Simulation summary

ZnInPTe in R3m; HISS; computed band gap 1.69 eV
WTe2 in R3m; B3PW91; computed band gap 1.81 eV [measured: WTe2 (Pmn21): band gap 0.07 eV (nanostructure, 1 layer, micro-focus laser ARPES at 30-40 K)]
Ag2CuNb in P4/mmm, No. 123, keeping the NbRu2Cu lattice; HISS; computed band gap 0.00 eV
CoGaMn in I4mm, No. 107; HSE12s; computed band gap 0.00 eV
Cs3MoNaO8W in P3m1, No. 156, (0001)-plane biaxial strain: +1%; GGA-PBEsol; computed band gap 4.66 eV
Mg3NiO4 in Pm-3m, No. 221, +3% axial strain along [110] at fixed cross-section; DD-RSH-CAM; computed band gap 6.02 eV
aluminum monoxycarbide in P-4m2, No. 115, +2% biaxial strain in (001), no Poisson relaxation; RS-DDH; computed band gap 2.33 eV
AlCuSTe in Cc, No. 9, +3% biaxial strain in (001), no Poisson relaxation; evGW@r2SCAN; computed band gap 2.02 eV
BeCd4S5 in I-4m2, No. 119; HSE; computed band gap 2.41 eV
cubic rubidium borohydride in F-43m, No. 216; WC; computed band gap 5.96 eV
Hg3SnTe5Zn in R3m, No. 160; PBE0; computed band gap 1.20 eV
Ge3RuSr in I4mm, No. 107; HSE; computed band gap 0.00 eV
N3NbTa2 in P6_3/mmc, No. 194; GGA-PBEsol; computed band gap 0.00 eV
CuO2Sr in Cmcm, No. 63, +1.2% shear, axes [010] and [001]; HSE12s; computed band gap 0.00 eV [measured: unstrained CuO2Sr (Cmcm): band gap 1.42 eV (single crystal, 300 K, polarized absorption)]
Ru2Ta in P6_3/mmc, No. 194; PBEsol+DMFT; computed band gap 0.00 eV
cubic hafnium(IV) nitride in I-43d, No. 220; GW (G0W0 from r2SCAN); computed band gap 1.63 eV [measured: band gap 1.8 eV (at an unstated temperature, by x-ray absorption and emission)]
Cu2AgAl3O6 in C2/m; mBJ; computed band gap 1.96 eV
HgMg2MnTe4 in P3m1, No. 156, keeping the Mg2CdHgTe4 lattice; M11; computed band gap 5.33 eV
PdNiGe in P4/nmm, +1% uniaxial strain along [110]; LDA; computed band gap 0.00 eV
CdO3V in Cmcm, No. 63; HISS; computed band gap 4.27 eV
KScSeTe in R3m, No. 160; r²SCAN; computed band gap 1.21 eV
GaH6Y in R-3m, No. 166, (0001)-plane biaxial strain: -1%; SCAN+rVV10; computed band gap 0.00 eV
FeO6Rb2Ru in R3m, No. 160; r²SCAN; computed band gap 0.00 eV
GaGeKS3Se in P1, No. 1; HSEsol; computed band gap 3.53 eV